First-principles data

CsLiZrBr4Cl2 (C2) by HSE → calculated smallest direct gap 4.249 eV
LaFClI (R3m) by rSCAN → calculated band gap 3.4 eV
B20 nickel monosilicide, +2.4% uniaxial strain along [001], other dimensions held by r²SCAN → lowest optical phonon at the zone centre (negative if imaginary) 102.9 cm⁻¹
Cs5H3F2 (C2/m), -1.2% biaxial strain in the (001) plane by r²SCAN → energy relative to the unstrained cell 0.784 meV/atom, mean in-plane stress, positive in tension -0.357 GPa
Ba3Cd3SbAs2H3 (R3) by GGA-PBEsol (remark: without LO-TO splitting) → highest zone-center phonon 1050 cm⁻¹
FrCsTiCl6 (F-43m) by HSE → calculated smallest direct gap 3.716 eV
BeBiO3 (R3) by MACE-MPA-0+D3(BJ) (machine-learned potential) → formation energy -1.5 eV per atom
silicon phosphide (SiP) (P-3m1), +1% biaxial strain in the (0001) plane by optB88-vdW → energy relative to the unstrained cell 2.317 meV/atom, mean in-plane stress, positive in tension 1.732 GPa
magnesium orthosilicate (Mg2SiO4) (P-3m1), +3.6% uniaxial strain along [11-20] by GGA-PBEsol → static dielectric constant 9; vs experiment: unstrained Mg2SiO4 (Pnma): static permittivity 6.22
vanadium pentoxide (V2O5) (P-1), at 3 GPa by GLLB-SC → calculated band gap 2.9 eV; vs experiment: V2O5 (Pmmn) at ambient pressure: band gap 2.2 eV (indirect)
pseudobrookite-type aluminum titanate, +1.5% biaxial strain in the (100) plane, other dimensions held by r²SCAN → mean distance to the nearest neighbour 1.863 Å, shortest distance from O to its first shell of neighbours 1.845 Å, longest distance from O to its first shell of neighbours 2.177 Å
AsNbO4 (I41/a) by GGA-PBEsol → volume 11 Å³ per atom
CrFe2Rh (I4/mmm) by MACE-MPA-0 (machine-learned potential) → elastic constant C44 122.8 GPa, Poisson's ratio (Hill average) 0.259, longitudinal speed of sound in a polycrystal 5.449 km/s, transverse speed of sound in a polycrystal 3.108 km/s, elastic Debye temperature 443.8 K
Al4S4TeSe (Cm) by HSE06+D3(BJ) → calculated smallest direct gap 1.768 eV
CoNiP (P4/nmm) by HSE03 (remark: doubtful: the average over energy may be far from the value at the Fermi level itself, and can even change the other way) → density of states within about 0.4 eV of the Fermi level 0.211 states/eV per atom
famatinite-type Cu3AsSe4 by r²SCAN → density of states within about 0.4 eV of the Fermi level 0.340 states/eV per atom
theta-alumina, +2.4% uniaxial strain along [100] by r²SCAN → longest distance from Al to its first shell of neighbours 1.992 Å, mean transverse strain -0.643 %
Co4Ti3Mn (Im-3m) by GGA-PBEsol → elastic constant C44 92.17 GPa, largest spin moment on one atom 3.020 μB, Poisson's ratio (Hill average) 0.322, longitudinal speed of sound in a polycrystal 6.313 km/s, transverse speed of sound in a polycrystal 3.233 km/s, elastic Debye temperature 467.6 K
Sr5Se4Te (I4/m) by BEEF-vdW → volume 33 Å³ per atom
PbGe12Si3 (P3m1) by SCAN → volume 23 Å³ per atom
15R-zinc sulfide, +4.5% biaxial strain in the (0001) plane by r²SCAN → lowest optical phonon at the zone centre (negative if imaginary) 50.67 cm⁻¹
cubic CaSiO3 perovskite (Pm-3m) by HSE → volume 9 Å³ per atom; vs experiment: CaSiO3 (P-1): volume 13.26 Å³/atom (diffraction)
CdGaSbTe (R3m), +0.75% biaxial strain in the (0001) plane by GGA-PBEsol → lowest optical phonon at the zone centre (negative if imaginary) 33.88 cm⁻¹
Au2HgSiS2Se2 (Fmm2) by HSE → electron effective mass 0.09 electron masses
Ti2SeS (Imma) by PET-OMat-S (machine-learned potential) → volume 18 Å³ per atom
Nb3Ti2Mo (Amm2), on the lattice of Nb3W2Mo by PBEsol+DMFT → largest lasting moment of a d shell in the paramagnet 0.239 μB, largest instantaneous moment of a d shell 1.758 μB, mass enhancement of the quasiparticles 1.159
elpasolite Cs2NaLuBr6 (Fm-3m) by PET-MAD-S 1.6+D3(BJ) (machine-learned potential) → volume 34 Å³ per atom
IrRh2 (P-3m1) by SCAN → calculated band gap 0.0 eV
ZrRuGa (Imma) by GGA-PBEsol (remark: without LO-TO splitting) → highest zone-center phonon 341 cm⁻¹
orthorhombic BaNi2P4 by rMS-RPBEl → density of states within about 0.2 eV of the Fermi level 0.291 states/eV per atom
Si7C (I-42m) by HSE → calculated smallest direct gap 0.975 eV
K2SnH6 (P-3m1) by AFQMC → cohesive energy 2.158 eV/atom